r2SCAN meta-GGA predicts that rhombohedral Hf2ZrNbO8 (R3m, No. 160) (in the unit cell of Hf2ZrGeO8) (remark: doubtful) has a density of states N(E) averaged over approximately EF ± 0.4 eV of 0.323 states/eV per atom.

r2SCAN meta-GGA gives Mg3CuO4 (Cm) a density of states N(E) averaged over approximately EF ± 0.4 eV of 0.220 states/eV per atom.

DFT (PBEsol) gives tetragonal Ag2CuAl9 (P4/mmm, No. 123) ((001)-plane biaxial strain: +2.4%) a density of states N(E) averaged over approximately EF ± 0.4 eV of 0.364 states/eV per atom, a total energy per atom referenced to zero strain of 8.239 meV/atom and an average in-plane stress (tensile positive) of 3.638 GPa.

When unstrained MnB2 (P6/mmm) is measured, the ordered moment is 2.6 μB (powder, for Mn, neutron diffraction). r2SCAN meta-GGA predicts that MnB2 (P6/mmm) (+1.6% biaxial strain in the (0001) plane) has a density of states N(E) averaged over approximately EF ± 0.4 eV of 0.137 states/eV per atom and a maximum site-projected spin moment of 2.849 μ_B.